compound & space group & system & functional & remark & result & measured \\
\hline
Sc5InN6 & C2/m & +1% biaxial strain in the (001) plane & DFT (PBEsol) & - & theoretical electronic band gap 0.59 eV & - \\
SrPbZr$_2$O$_6$ & Pmm2 & - & SevenNet-l3i5 (machine-learned potential) & - & E$_{form}$ -2.81 eV per atom & - \\
MgCd$_3$Se$_4$ & Amm2 & uniaxially strained by +3% along [100], zero transverse strain & r2SCAN meta-GGA & - & directionally averaged hole effective mass (harmonic mean) 0.323 m₀; elastic strain energy 5.957 meV/atom; tension-positive uniaxial stress 2.227 GPa & - \\
MoNiSi & F$\bar{4}$3m & - & DFT (PBE) & - & density ρ 6.901 g/cc; mean distance to the closest neighbouring atom 2.426 Å; unit-cell edge length a 5.603 Å; average of the 4 shortest interatomic distances from the Mo site 2.426 Å & - \\
WMo$_3$Te$_8$ & P$\bar{6}$m2 & - & rVV10 & doubtful & directionally averaged hole effective mass (harmonic mean) 1.596 m₀ & - \\
Si$_{11}$C & Pm & biaxial ε$_∥$ = -1%, (001) plane & GFN1-xTB (tight binding) & - & D(E) averaged from about 0.4 eV below to about 0.4 eV above E$_F$ 0.108 states/eV per atom; elastic strain energy 2.304 meV/atom; average of the two in-plane principal stresses (tension taken as positive) -1.793 GPa & - \\
B$_5$AlN$_6$ & R3 & +1% [0001] uniaxial strain & DFT (PBE) & - & theoretical direct band gap 5.598 eV & - \\
AgSO3 & P21/m & - & r2SCAN+D4 & - & average electron effective mass 1.01 m₀ & - \\
NbV & Cmmm & +1.2% biaxial strain in the (010) plane & DFT (PBEsol) & - & D(E) averaged from about 0.2 eV below to about 0.2 eV above E$_F$ 1.629 states/eV per atom; Fermi velocity averaged over the Fermi surface 3.997 10⁵ m/s; average of the two in-plane principal stresses (tension taken as positive) 2.297 GPa & - \\
α-quartz silica & P3$_2$21 & biaxial ε$_∥$ = -1%, (0001) plane & MS2 & - & theoretical electronic band gap 6.16 eV & unstrained SiO2 (quartz, P3121): band gap = 9.0 eV (approximate) \\
PbCaHf$_2$O$_6$ & Pmm2 & - & SevenNet-0 (machine-learned potential) & without LO-TO splitting & ω$_{max}$(Γ) 789 cm^-1 & - \\
Fe$_7$Co$_4$Ni$_3$ & P4mm & +1.5% shear deformation between [110] and [001] & DFT (PBEsol) & - & mean distance to the closest neighbouring atom 2.405 Å; shortest Ni–neighbor distance in the first coordination shell 2.390 Å; distance from Ni to its farthest first-shell neighbor 2.862 Å & - \\
BaIn$_2$Si$_2$ & P4mm & - & TPSS & doubtful: it includes the strain energy of another functional's geometry & E$_{form}$ -0.02 eV per atom & - \\
Ag$_7$In$_3$ & P3m1 & biaxial ε$_∥$ = -1.5%, (0001) plane & PBE+D3(BJ) & doubtful & elastic strain energy 3.971 meV/atom & - \\
Zn$_3$Mn & Pm$\bar{3}$m & - & SevenNet-0 (machine-learned potential) & not the ground state & incompressibility 72 GPa & - \\
CaMn$_2$Sb$_2$ & P$\bar{3}$m1 & biaxial ε$_∥$ = -2.4%, (0001) plane & DFT (PBE) & - & largest on-site spin moment 3.479 μB & unstrained CaMn2Sb2 (trigonal CaAl2Si2-type, P-3m1): ordered moment = 2.8 μB (for Mn, neutron diffraction) \\
Hf$_2$NbN$_3$ & P$\bar{3}$m1 & - & PET-OMat-S (machine-learned potential) & - & cell volume per atom 11.5 Å3/atom & - \\
Zn$_5$Sn & R32 & - & DFT (PBE) & - & cell volume per atom 18.7 Å3/atom & - \\
TaNbC2 & P-6m2 & +2% uniaxial strain along [11-20] & DFT-LDA & - & D(E) averaged from about 0.2 eV below to about 0.2 eV above E$_F$ 0.447 states/eV per atom; Fermi velocity averaged over the Fermi surface 5.925 10⁵ m/s & - \\
Li$_5$ZrNAs$_2$ & P4/mmm & - & DFT (PBEsol) & - & incompressibility 66 GPa & - \\
Au$_2$PbP$_2$ & Cmcm & biaxial ε$_∥$ = -1.5%, (001) plane & DFT (PBEsol) & - & D(E) averaged from about 0.2 eV below to about 0.2 eV above E$_F$ 0.332 states/eV per atom; elastic strain energy 5.440 meV/atom; average of the two in-plane principal stresses (tension taken as positive) -2.869 GPa & - \\
yttrium tantalate (YTaO$_4$) & P$\bar{4}$m2 & - & DFT (PBE) & - & cell volume per atom 11.6 Å3/atom & YTaO4 (P2/c): volume = 12.25 Å³/atom (diffraction) \\
AgPdSi$_2$ & Cmcm & - & DFT (PBE) & - & cell volume per atom 16.6 Å3/atom & - \\
SnGeBi$_2$Sb$_2$Te$_8$ & P2 & - & DFT (PBE) & doubtful: the gap is so narrow that the bands may be crossed or inverted & theoretical electronic band gap 0.07 eV & - \\